Simulation summary

compound; space group; case; experiment; theory; remark; direction-averaged hole mass from HSE06 [m₀]
Al2As2TeZn; Pmn21, #31; -; -; HSE06 with spin-orbit coupling where it matters, averaged at 300 K, over all directions; -; 0.43
chalcopyrite copper aluminium ditelluride; -; -; -; HSE06 with spin-orbit coupling where it matters, averaged at 300 K; -; 0.49
Be2CaMgTe4; I-4, #82; -; -; HSE06 with spin-orbit coupling where it matters, averaged at 300 K, over all directions; -; 0.70
Al2As2Ca3P2; C2/c, #15; carriers: holes; -; HSE06 with spin-orbit coupling where it matters, averaged at 300 K, over all directions; -; 0.38
Ag2Ga2SeTe3; C2, #5; -; -; HSE06 with spin-orbit coupling where it matters, averaged at 300 K, over all directions; -; 0.39
AgSe2Tm; P212121, #19; -; -; HSE06 with spin-orbit coupling where it matters, averaged at 300 K, over all directions; without spin-orbit coupling; 0.55
S4Tl4Zr; P-421c, #114; carriers: holes; -; HSE06 with spin-orbit coupling where it matters, averaged at 300 K, over all directions; -; 1.94
chalcopyrite magnesium silicon arsenide; -; -; -; HSE06 with spin-orbit coupling where it matters, averaged at 300 K, over all directions; -; 0.38
Al3PSe3; Pmm2, #25; -; -; HSE06 with spin-orbit coupling where it matters, averaged at 300 K, over all directions; -; 0.85
In3Al2P5; Imm2; -; -; HSE06 with spin-orbit coupling where it matters, averaged at 300 K, over all directions; -; 0.42
AlGa7Sb8; F-43m, #216; -; -; HSE06 with spin-orbit coupling where it matters, averaged at 300 K, over all directions; -; 0.29
AlMg5SbTe7Zn2; Pmm2, #25; carriers: holes; -; HSE06 with spin-orbit coupling where it matters, averaged at 300 K, over all directions; -; 0.44
chalcopyrite-type zinc silicon diphosphide; -; -; hole mass = 0.4 m_e; HSE06 with spin-orbit coupling where it matters, averaged at 300 K; -; 0.48
MgGa2Te4; I-4; -; -; HSE06 with spin-orbit coupling where it matters, averaged at 300 K, over all directions; -; 0.66
Be3N4W; I-42m, #121; -; -; HSE06 with spin-orbit coupling where it matters, averaged at 300 K, over all directions; -; 0.97
beta-zinc diphosphide; P21/c, #14; -; hole mass = 4.27 m_e (along a, exciton reflectivity and transmission spectra); HSE06 with spin-orbit coupling where it matters, averaged at 300 K; -; 0.45
Al2AsCuSe2; I-4m2, #119; -; -; HSE06 with spin-orbit coupling where it matters, averaged at 300 K, over all directions; -; 0.84